an estimate of Ce³⁺'s light (PBEsol ΔSCF and a learned potential's force constants) gives Rb2LiGdH6 (Fm-3m) an estimated Stokes shift for trivalent cerium of 0.25 eV and a predicted full width at half maximum of each of the two Ce³⁺ emission sub-bands at room temperature of 316 meV.
r2SCAN predicts that Ti3GaGe2Sb2Te (P-4m2) has a magnetic moment of 0.0 μB per atom.
r2SCAN+rVV10 predicts that matlockite (PbClF) (P4/nmm) has a mean atomic volume of 20 Å³/atom. As measured, it has a volume of 20.31 Å³/atom (diffraction).
r2SCAN gives Ta48Ge15Sb (P1) an energy above the lowest-energy combination of other phases of 64 meV/atom and an electronic density of states at the Fermi level N(E_F) of 0.53 per eV per atom.
r2SCAN predicts that V4C2H (P-3m1) has an E_form of -0.5 eV per atom.
r2SCAN gives Sr3Nb4O12 (Cmmm) a mean atomic volume of 13 Å³/atom.
r2SCAN+rVV10 gives CuGaTeSe (Cc) a density of 5.84 g cm⁻³, an energy above the lowest-energy combination of other phases of 14 meV/atom and a crystal binding energy relative to isolated atoms of 3.51 eV per atom.
RPBE gives the (0001) surface of Zr3Ru4Bi (R-3m) an E_ads(N) from RPBE of -1.10 eV.
r2SCAN predicts that L21 Cu2TiAl has a magnetic moment of 0.0 μB per atom.
r2SCAN gives KLiNb2O4 (P63/mmc) a theoretical bandgap energy of 1.8 eV.
DD-r2SCANH gives LiCoC4O4 (P-43m) a DD-r²SCANH direct–fundamental gap difference E_g,dir − E_g of 0.01 eV.
HSE06+D3 gives ThIBr3 (C2/m) a theoretical bandgap energy of 3.6 eV.
r2SCAN gives AgMgGe22O46 (P-1) (remark: the magnetic order is undecided) a magnetic moment of 0.0 μB per atom.
HSE06 gives ZnRe2N4 (Pbcm) a theoretical minimum direct band gap of 1.48 eV and a theoretical band gap with SOC of 0.88 eV.
r2SCAN gives GaTiV2N2 (P63/mmc) a highest magnetic moment on any atom of 1.07 μ_B, a magnetic polarization J of 0.00 T, an absolute DOS spin polarization at E_F of 0.00 % and an energy of the lowest non-ferromagnetic order relative to the ferromagnetic state of -83 meV per magnetic atom.
PBEsol predicts that the (001) surface of Ti2Al3 (C2/m) has a surface energy per unit area of 1.4 J/m².
HSEsol gives LiNbO3-type MgGeO3 an E_form of -2.2 eV per atom. In the lab, MgGeO3 (phase not stated) shows a formation enthalpy of -2.5046 eV/atom (298 K).
r2SCAN gives TiCoBi (F-43m) a mean atomic volume of 18 Å³/atom.
r2SCAN gives KBiS2 (C2/m) a theoretical bandgap energy of 1.4 eV. Experiment gives KBiS2 (R-3m) an optical gap of 1.55 eV (at room temperature, by diffuse reflectance, on a powder).
HSEsol gives MgScReN4 (P4122) an E_form of -0.8 eV per atom.
r2SCAN+U+rVV10 predicts that the (100) surface of Sr3CuNb2O9 (C2/m) (remark: may be polar) has a surface energy per unit area of 1.3 J/m².
r2SCAN+rVV10 predicts that Ga2Te3 (Fd-3) has a density of 5.00 g cm⁻³, an energy above the lowest-energy combination of other phases of 128 meV/atom and a crystal binding energy relative to isolated atoms of 2.97 eV per atom. In the lab, Ga2Te3 (F-43m) shows a cohesive energy of 3.04 eV per atom (heats of formation). In the lab, Ga2Te3 (sphalerite, F-43m) shows a density of 5.75 g/cm³.
r2SCAN gives the (0001) surface of Ti2Zn2N (P-3m1) a workfunction of 4.5 eV.
r2SCAN+rVV10 gives the (103) surface of Cd14TiTe16 (P-42m) an E_vac − E_VBM of 5.1 eV.